{"formula": "Al₂GaP₃", "sg": "P3m1", "xc": "r²SCAN+D3(BJ)", "average volume per atom [A^3/atom]": 20.2}
{"formula": "Pb4SeS3", "sg": "Pm-3m", "xc": "PET-OMAD-S (machine-learned potential)", "isotropic aggregate VS [km s⁻¹]": 1.767, "Debye temperature from elastic constants [K]": 197.3}
{"formula": "alpha-Hf", "case": "(0001) plane strained biaxially by +1%", "xc": "GGA-PBEsol", "basal-plane ρλ [10⁻¹⁶ Ω m²]": 14.27, "c-axis resistivity scaling figure of merit (ρ0λ) [10⁻¹⁶ Ω m²]": 11.66, "strain energy Es [meV/atom]": 2.822, "mean in-plane stress σ∥ (positive = tensile) [GPa]": 2.086}
{"formula": "rutile-type O₂Os", "xc": "GGA-PBE", "formation energy from the elements [eV atom⁻¹]": -0.92, "experiment": "formation enthalpy -295.8 kJ/mol, or -1.022 eV/atom (298.15 K, solid-electrolyte emf with DSC heat capacity)"}
{"formula": "Ag₂CdY", "sg": "Fm3̄m", "xc": "PET-OMAD-S (machine-learned potential)", "average volume per atom [A^3/atom]": 20.2}
{"formula": "BaPb2As2", "sg": "P-3m1", "xc": "GGA-PBE", "C33 [GPa]": 32.88, "C44 [GPa]": 17.00, "Poisson's ratio νH in the Hill approximation": 0.396}
{"formula": "BGaP₂", "sg": "P3m1", "xc": "PBEsol+D3(BJ)", "average volume per atom [A^3/atom]": 15.5}
{"formula": "LaNi2P2", "sg": "I4/mmm", "xc": "r²SCAN", "c-axis resistivity scaling figure of merit (ρ0λ) [10⁻¹⁶ Ω m²]": 12.93}
{"formula": "antifluorite Mg₂Si", "xc": "GGA-PBEsol", "bulk modulus B0 [GPa]": 56, "experiment": "bulk modulus 57 GPa"}
{"formula": "VNbN2", "sg": "P-6m2", "xc": "GGA-PBEsol", "phonon contribution to the basal-plane electrical resistivity at 300 K [uOhm cm]": 19.58, "ρph(300 K) along c [uOhm cm]": 19.43, "electron-phonon coupling parameter": 0.211, "electronic mean free path at T = 300 K [nm]": 10.71}
{"formula": "hexagonal close-packed Re", "case": "P = 2.5 GPa", "xc": "optB88-vdW", "density of states within about 0.2 eV of the Fermi energy [states/eV per atom]": 0.818, "directionally averaged bare plasma frequency [eV]": 7.657, "Drude plasma frequency for light polarized in the basal plane [eV]": 7.046, "c-axis Drude plasma frequency [eV]": 8.752, "direction-averaged ρλ [10⁻¹⁶ Ω m²]": 5.838, "basal-plane ρλ [10⁻¹⁶ Ω m²]": 6.850}
{"formula": "alpha-GeTe", "sg": "R3m", "case": "(0001) plane strained biaxially by -1%", "xc": "GGA-PBEsol", "average volume per atom [A^3/atom]": 25.9, "experiment": "unstrained GeTe (Fm-3m): volume 27.27 Å³/atom (diffraction)"}
{"formula": "ordered Ga₀.₂₅Al₀.₇₅As", "sg": "P4̄3m", "xc": "GGA-PBEsol", "remark": "without LO-TO splitting", "highest-frequency Γ mode without LO–TO splitting [cm-1]": 371}
{"formula": "rocksalt CaSe", "sg": "Fm3̄m", "case": "+2.25% axial strain in the [001] direction", "xc": "GGA-PBEsol", "remark": "doubtful", "electron band mass [m_0]": 0.38}
{"formula": "RuO2", "sg": "P42/mnm", "xc": "LAK", "density of states within about 0.2 eV of the Fermi energy [states/eV per atom]": 0.450}
{"formula": "AlHfPd₂", "sg": "Fm3̄m", "case": "in the HfCu₂Al lattice", "xc": "PET-OMAD-S (machine-learned potential)", "G_Hill [GPa]": 41.16, "isotropic Young's modulus in the Voigt–Reuss–Hill (VRH) scheme [GPa]": 117.1, "C11 [GPa]": 283.7, "C12 [GPa]": 235.4, "C44 [GPa]": 58.79, "Poisson's ratio νH in the Hill approximation": 0.422}
{"formula": "CMo₂N₂Ta", "sg": "P3m1", "case": "in the TaNb₂CN₂ lattice", "xc": "GGA-PBE", "density of states within about 0.2 eV of the Fermi energy [states/eV per atom]": 0.341}
{"formula": "ordered Ga₀.₅Al₀.₅N", "sg": "P4/mmm", "case": "-1% axial strain in the [001] direction", "xc": "LDA", "lowest optical phonon frequency at Γ (imaginary shown as negative) [cm-1]": 237.4}
{"formula": "AlAs₂B", "sg": "P4̄m2", "xc": "GGA-PBEsol", "bulk modulus B0 [GPa]": 96}
{"formula": "rock-salt BaSe", "sg": "Fm-3m", "case": "+1% biaxial strain in the (001) plane, other dimensions held", "xc": "GGA-PBEsol", "strain energy Es [meV/atom]": 2.023, "mean in-plane stress σ∥ (positive = tensile) [GPa]": 1.003}
{"formula": "CuAu-type In₀.₅Ga₀.₅P", "case": "+3% (001) biaxial strain, out-of-plane dimension fixed", "xc": "GGA-PBEsol", "mean nearest-neighbor separation [Å]": 2.466, "distance from gallium to the closest atom in its first coordination shell [Å]": 2.433, "maximum first-shell Ga–neighbour separation r_max [Å]": 2.433}
{"formula": "CSc₂", "sg": "P3̄m1", "case": "in the Ta₂C lattice", "xc": "GGA-PBE", "lowest optical phonon frequency at Γ (imaginary shown as negative) [cm-1]": 250.7}
{"formula": "AlSb", "sg": "F-43m", "case": "-1.5% uniaxial strain along [110]", "xc": "GW (G₀W₀@PBE)", "calculated smallest valence-to-conduction band gap at the same k-point [eV]": 2.294, "experiment": "unstrained AlSb (zincblende, F-43m): smallest direct gap 2.3 eV (0 K, at zone centre)"}
{"formula": "L12 Ni3Ge", "sg": "Pm-3m", "case": "at 12 GPa", "xc": "r²SCAN", "remark": "doubtful", "electron-phonon coupling parameter": 0.109, "electronic mean free path at T = 300 K [nm]": 10.92}